Simulation summary

According to DFT-HSE06, MgBa$_{3}$Sb$_{2}$O$_{9}$ (#194) has a calculated energy gap of 4.82 eV.
According to the RPA on formation and cohesion (on r2SCAN's orbitals), Be$_{2}$SeS (#160) has a cohesive energy in the random-phase approximation of 4.04 eV atom⁻¹ and a RPA-calculated E$_{form}$ of -1.16 eV atom⁻¹.
According to DFT-r2SCAN, SnCdAg$_{2}$Te$_{3}$S (#8) has a volume per atom of 31.3 Å^3/atom.
At the the RPA on the volume (on r2SCAN's orbitals) level, CaSO4·2H2O (C2/c) shows a V$_{0}$ (RPA) of 10.19 Å^3/atom. As measured, it has a volume of 10.33 Å³/atom (300 K, diffraction).
At the PBEsol+DMFT at 600 K with a fixed double counting level, Co8H (P-3m1) shows a spectral weight on magnetic ions normalised to the total at the poorer edge of the DMFT energy gap, assigned 0 if there is no gap or a broad band sets it of 0.00 % and a DMFT lasting moment m averaged over the Co sites of 0.69 Bohr magnetons.
According to DFT-PBEsol, the (012) surface of Fe$_{13}$Ge$_{2}$ (#2) has a surface formation energy of 2.53 J m-2.
At the DFT-r2SCAN level, Al$_{4}$Fe$_{5}$Mn (#47) shows an E$_{f}$ of -0.17 eV atom⁻¹.
According to r2SCAN with spin-orbit coupling, self-consistent, Mn$_{2}$YB$_{6}$ (#71) has a magnetic anisotropy constant K (r²SCAN, self-consistent) of 0.19 MJ/m³ and a MAE per magnetic atom (r2SCAN, self-consistent) of 0.048 meV.
According to DFT-r2SCAN, La$_{3}$Ba$_{5}$S$_{8}$ (#166) has a volume per atom of 29.7 Å^3/atom.
At the DFT-r2SCAN level, Be$_{15}$Cu$_{2}$Zr$_{2}$ (#166) shows a calculated energy gap of 0.00 eV.
According to derived from the RPA on the spins' coupling (on r2SCAN+U's orbitals), ferrous pseudobrookite (Ti$_{2}$FeO$_{5}$) has an abs(ΔE$_{RPA}$) between FM and the lowest-lying non-FM ordering of 14 meV per magnetic atom.
According to DFT-r2SCAN, the (001) surface of MoYC$_{2}$ (#62) has an electron work function of 4.43 eV.
According to r2SCAN+DMFT at 300 K with a fixed double counting, CoFeB (#69) (double counting: fixed, bands: r2scan, kelvin: 300) has a spectral weight on magnetic ions normalised to the total at the poorer edge of the DMFT energy gap, assigned 0 if there is no gap or a broad band sets it of 0.00 %.
According to DFT-r2SCAN, K2NiF4-type ZrBa$_{2}$S$_{4}$ has a net spin moment of 0.00 μB per atom.
At the DFT-HSE06 level, ilmenite NaSbO$_{3}$ shows a calculated energy gap of 4.75 eV. Experiment gives it a band gap of 3.6 eV (ilmenite).
According to DFT-r2SCAN, cubic ZrMnF$_{6}$ has an E$_{f}$ of -3.62 eV atom⁻¹.
According to DFT-r2SCAN, Ga$_{2}$Zn$_{3}$Te$_{6}$ (#5) has a shear modulus of 23 GPa and a Young's modulus E of 57 GPa.
According to DFT-r2SCAN, Au$_{3}$RhZr$_{2}$ (#99) has an E$_{f}$ of -0.71 eV atom⁻¹.
According to DFT-r2SCAN, the (101) surface of PtFe$_{2}$ (#139) has a surface formation energy of 1.96 J m-2.
At the DFT-HSE06 level, BeHg$_{3}$S$_{4}$ (#121) shows a calculated energy gap of 1.38 eV.
According to DFT-r2SCAN, BaB$_{2}$Se$_{6}$ (#64) has a calculated energy gap of 2.05 eV.
At the DFT-r2SCAN level, the (10$\bar{1}$0) surface of NiZr$_{5}$Sb$_{3}$ (#193) (treated as non-magnetic) shows an electron work function of 4.10 eV.
According to r2SCAN+rVV10, Te$_{2}$Se (#186) has a compression modulus of 28 GPa.
According to AFQMC on cohesion (against r2SCAN+rVV10), PbS$_{2}$ (#164) has an auxiliary-field quantum Monte Carlo correction to the cohesive energy of 0.01 eV atom⁻¹.